First-principles data

formula & space group & case & measured & functional & remark & result \\
\hline
ilmenite-type LiNbO3 & - & Zn substituting for Nb, with 25% zinc & - & r²SCAN & - & lattice constant a 5.168 Å; lattice constant c 14.48 Å; mean distance from the doped site to its 6 nearest neighbours 2.098 Å; change in volume per atom 0.280 % \\
Y3PdZn3Si2 & P-62m & - & - & r²SCAN & - & lattice constant a 6.864 Å; lattice constant c 4.229 Å; density 6.019 g/cm³; mean distance to the nearest neighbour 2.727 Å; shortest distance between two atoms 2.663 Å \\
ordered In0.6Al0.4As0.2Sb0.8 & C2 & - & - & r²SCAN & - & lattice constant a 14.02 Å; lattice constant b 6.304 Å; lattice constant c 9.948 Å \\
CsUCuS3 & Cmcm & - & a = 4 Å (single crystal, 153 K, single-crystal X-ray diffraction, on the paper's own axes) & GGA-PBEsol & - & lattice constant a 3.905 Å; lattice constant b 15.19 Å; lattice constant c 10.12 Å \\
Cs2CaSe2 & C2/c & - & - & HSE & - & lattice constant a 10.91 Å; lattice constant b 14.35 Å; lattice constant c 7.376 Å \\
Y2MnNi4P3 & P-4m2 & Re substituting for Mn, 1 in 4 & - & r²SCAN & - & lattice constant a 3.856 Å; lattice constant c 9.680 Å; mean distance from the doped site to its 4 nearest neighbours 2.334 Å; change in volume per atom 0.229 % \\
Cu2Ni3Sn2 & Cm & - & - & r²SCAN & - & lattice constant a 11.78 Å; lattice constant b 3.904 Å; lattice constant c 4.925 Å; density 8.510 g/cm³; mean distance to the nearest neighbour 2.458 Å; β of the conventional cell 111.4 ° \\
LuScCu2O2Se2 & P4mm & - & - & r²SCAN & - & lattice constant a 3.749 Å; lattice constant c 8.733 Å; density 7.265 g/cm³; mean distance to the nearest neighbour 2.310 Å; mean distance from Se to its 4 nearest neighbours 2.504 Å \\
ordered CaBr1.5Cl0.5 & Pm & Ag substituting for Ca (next to 5 Br and 1 Cl), on 1 of 8 sublattice sites & - & r²SCAN & - & lattice constant a 6.477 Å; lattice constant b 4.211 Å; lattice constant c 6.872 Å; mean distance from the doped site to its 6 nearest neighbours 2.748 Å; change in volume per atom -1.883 % \\
Pd8AuSn2 & P-1 & Al substituting for Sn, on 1 of 6 sublattice sites & - & r²SCAN & - & lattice constant a 4.102 Å; lattice constant b 6.474 Å; lattice constant c 7.307 Å; mean distance from the doped site to its 12 nearest neighbours 2.798 Å; change in volume per atom -1.219 % \\
Zr3S2Se4 & P3m1 & - & - & r2SCAN+D3(BJ) & - & lattice constant a 3.752 Å; lattice constant c 18.18 Å \\
ScZnGaAl & Pmmm & - & - & r²SCAN & - & lattice constant a 4.018 Å; lattice constant b 4.030 Å; lattice constant c 4.092 Å \\
Cs2InCrBr6 & Fm-3m & - & - & HSE & not the ground state & lattice constant a 11.30 Å \\
Ta2NbWS8 & P-6m2 & - & - & r2SCAN+D3(BJ) & - & lattice constant a 3.285 Å; lattice constant c 24.54 Å \\
rhombohedral GeTe & - & Fe substituting for Ge, with 6.25% iron & - & r²SCAN & - & lattice constant a 4.178 Å; lattice constant c 10.98 Å; mean distance from the doped site to its 6 nearest neighbours 2.953 Å; change in volume per atom -1.268 % \\
MgRhIn2 & Cmcm & - & - & r²SCAN & - & lattice constant a 3.891 Å; lattice constant b 9.825 Å; lattice constant c 8.379 Å; density 7.399 g/cm³; mean distance to the nearest neighbour 2.738 Å; shortest distance between two atoms 2.710 Å \\
ZnSiO3 & Ibam & Sn substituting for Si, 1 in 8 & - & HSE & - & lattice constant a 9.483 Å; lattice constant b 11.01 Å; lattice constant c 5.486 Å; mean distance from the doped site to its 4 nearest neighbours 1.916 Å; change in volume per atom 2.137 % \\
Nb5Pd2 & I4/mmm & - & - & r²SCAN & - & lattice constant a 3.302 Å; lattice constant c 22.02 Å \\
MgLaCu2Al & I-4m2 & Zr substituting for La, 1 in 5 & - & r²SCAN & - & lattice constant a 4.107 Å; lattice constant c 11.32 Å; mean distance from the doped site to its 16 nearest neighbours 3.261 Å; change in volume per atom -3.519 % \\
L10 FePt & P4/mmm & - & a = 2.722, c = 3.7 Å (diffraction) & r²SCAN & - & lattice constant a 2.730 Å; lattice constant c 3.732 Å \\
LaRh6Ge4 & P-6m2 & - & a = 7.158, c = 3.873 Å (X-ray diffraction) & r²SCAN & - & lattice constant a 7.173 Å; lattice constant c 3.886 Å \\
SrCuPtGe2 & I-4m2 & Bi substituting for Ge, on 1 of 10 sublattice sites & - & r²SCAN & - & lattice constant a 4.385 Å; lattice constant c 10.38 Å; mean distance from the doped site to its 5 nearest neighbours 2.887 Å; change in volume per atom 3.455 % \\
L12 AuCu3 & Pm-3m & In substituting for Cu, 4.17% In & - & r²SCAN & - & lattice constant a 3.764 Å; mean distance from the doped site to its 12 nearest neighbours 2.739 Å; change in volume per atom 2.476 % \\
Fe2Co3Pt5 & P4/mmm & Ir substituting for Pt (site 1 of 3), with 10% iridium & - & GGA-PBEsol & - & lattice constant a 2.670 Å; lattice constant c 18.39 Å; mean distance from the doped site to its 12 nearest neighbours 2.622 Å; change in volume per atom -0.336 % \\